GLLB-SC predicts that H<sub>2</sub>S (dihydrogen sulfide) (P4<sub>2</sub>nm) has an electron band mass of 0.84 m₀.

LDA gives Rb4NCl (C2/m) (-3.6% biaxial strain in the (001) plane) (remark: doubtful: it relaxed to a cell whose proportions differ from the given one's by over 8%) an E<sub>strained</sub> − E<sub>unstrained</sub> of 3.842 meV/atom and a mean biaxial stress (tension positive) of -0.457 GPa.

GGA-PBE predicts that PbHfO<sub>3</sub> (lead hafnium oxide) (R3m) has a ρ of 9.861 g cm⁻³, an avg. NN distance r<sub>NN</sub> of 2.128 angstrom, a lattice parameter along the a axis of 5.879 angstrom, a unit-cell edge length c of 7.319 angstrom and an average nearest-neighbor distance at the 6-coordinate Hf site of 2.100 angstrom.

HSE06@PBE predicts that Li<sub>2</sub>NbO<sub>6</sub>Ta (R3) (biaxial ε<sub>∥</sub> = -1.5%, (0001) plane) has a calculated electronic band gap of 5.5 eV.

GFN1-xTB (tight binding) gives Mo<sub>2</sub>S<sub>3</sub>Se (P-3m1) (applied [1-100]–[11-20] shear of +3%) a harmonic mean of the directional hole effective masses of 1.088 m₀, an E<sub>strained</sub> − E<sub>unstrained</sub> of 2.678 meV/atom and a shear stress component of 1.543 GPa.

r²SCAN gives Cd<sub>2</sub>STe (R3m) a calculated lowest direct bandgap of 0.455 eV.

r²SCAN predicts that bracewellite (CrHO<sub>2</sub>) has a max. atomic spin moment m<sub>s</sub> of 2.431 μB.

GGA-PBEsol predicts that baddeleyite-type TiO2 (P21/c) has a shortest bond length from Ti to its first coordination sphere of 1.866 angstrom and a longest Ti–X distance (X = first-shell neighbor) of 2.185 angstrom.

GGA-PBE predicts that Ga<sub>2</sub>LuO<sub>6</sub>Y (I-42m) (at p = 10 GPa) has a volume per atom of 11 Å³/atom.

SevenNet-l3i5+D3(BJ) (machine-learned potential) predicts that NaZn2Ta3O10 (P4/mmm) (remark: without LO-TO splitting) has a maximum zone-center phonon frequency (no LO-TO splitting) of 904 1/cm.

MACE-MPA-0 (machine-learned potential) gives Ti2Mo2CN (Cmmm) a volume per atom of 12 Å³/atom.

When ScN (Fm-3m) is measured, the bulk modulus is 221 GPa (powder, synchrotron XRD in a diamond anvil cell to 53.9 GPa). GGA-PBE gives cubic scandium(III) nitride a compression modulus of 199 GPa.

r²SCAN gives As<sub>2</sub>Nb<sub>3</sub>P<sub>2</sub>Ta (Cm) a shortest bond length from Ta to its first coordination sphere of 2.527 angstrom and a longest Ta–X distance (X = first-shell neighbor) of 2.605 angstrom.

LDA gives Al<sub>2</sub>O<sub>6</sub>SrZr (R32) (remark: doubtful) a harmonic mean of the directional hole effective masses of 1.108 m₀.

GGA-PBE predicts that AsO<sub>8</sub>PSb<sub>2</sub> (C2) has a volume per atom of 16 Å³/atom.

SevenNet-0 (machine-learned potential) predicts that a 2D sheet of SbScSeTe<sub>2</sub> has an average two-dimensional elastic modulus E<sub>2D</sub> of 49.34 N/m.

MACE-MPA-0 (machine-learned potential) gives AuIn<sub>4</sub> (Ccce) an isotropic shear modulus μ (Hill approximation) of 6.91 GPa, a Young's modulus E in the Hill approximation of 19.67 GPa, a Hill-averaged Poisson ratio of 0.423, a longitudinal acoustic velocity (polycrystalline average) of 2.464 km s⁻¹, a transverse sound velocity v<sub>t</sub> of the polycrystalline aggregate of 0.902 km s⁻¹ and a Θ<sub>D</sub> (elastic) of 103.4 K.

GGA-PBE predicts that GeSc<sub>2</sub>SeTe<sub>3</sub> (Imm2) has a calculated lowest direct bandgap of 0.359 eV.

rev-vdW-DF2 predicts that AsPRu (Pmn2<sub>1</sub>) has a compression modulus of 166 GPa.

rev-vdW-DF2 predicts that S<sub>6</sub>Sn<sub>2</sub>V (P-3m1) ([0001] axis strained by +3%, remaining dimensions unchanged) has a net magnetization of 0.1 Bohr magnetons per atom.

Experiment gives NiSi (orthorhombic, Pnma) a density of 5.92 g/cm³ (theoretical density). GGA-PBEsol predicts that NiSi (nickel monosilicide) (Fm-3m) has a ρ of 5.606 g cm⁻³, an avg. NN distance r<sub>NN</sub> of 2.342 angstrom, a lattice parameter along the a axis of 4.685 angstrom and a shortest Ni–X distance (X any atom) of 2.342 angstrom.

GGA-PBEsol predicts that Pb4SnS2Te3 (C2/m) (-0.5% biaxial strain in the (001) plane) has a calculated electronic band gap of 0.0 eV.

GGA-PBEsol predicts that a 2D sheet of Br<sub>2</sub>CoPd<sub>5</sub> has a net magnetization of 0.5 Bohr magnetons per atom.

GGA-PBEsol predicts that C<sub>2</sub>Ge<sub>2</sub>PbSi<sub>3</sub> (Pm) has a heat of formation of 0.4 eV per atom.